Benchmark for C2H4K2N2O5 (P21/c)

Volume: calculated: r²SCAN+rVV10 11.4 Å³/atom | experiment: 11.82 Å³/atom (150 K, diffraction)